r2SCAN gives KAlRu₂O₆ in Imm2 ((001) in-plane biaxial strain of -1%) an E_strained − E_unstrained of 2.124 meV per atom and an average in-plane stress (σxx + σyy)/2 (tensile > 0) of -2.943 GPa.
BLYP predicts that B2 RuAl in Pm-3m (+2.4% uniaxial strain along [110]) has a N(E) within ~0.2 eV of EF of 0.850 states/eV per atom, a Fermi velocity averaged over the Fermi surface of 5.174 10⁵ m/s, an E_strained − E_unstrained of 5.809 meV per atom and a uniaxial tensile stress (negative in compression) of 5.491 GPa.
GFN1-xTB (tight binding) predicts that HfTi3O8 in Cm (remark: doubtful) has a directionally averaged hole effective mass (harmonic mean) of 3.281 mₑ.
CHGNet 0.3.0 (machine-learned potential) gives ScBi₂FeO₆ in R3 ((0001) in-plane biaxial strain of +1%) an E_strained − E_unstrained of 1.688 meV per atom and an average in-plane stress (σxx + σyy)/2 (tensile > 0) of 1.994 GPa.
r2SCAN predicts that Ta₈C₅ in R3̄m has a N(E) within ~0.4 eV of EF of 0.405 states/eV per atom.
PBE predicts that a sheet of HfSSe has an ionisation energy of 5.83 eV.
PBEsol predicts that Ba₂SrSn₃O₉ in Cmmm has a computed lowest direct bandgap of 1.224 eV.
WC gives cubic perovskite barium titanium oxide ((001) in-plane biaxial strain of +1%) a volume of 12.8 Å³ per atom. Measurements on unstrained BaTiO3 (Pm-3m) find a volume of 12.86 Å³/atom (diffraction).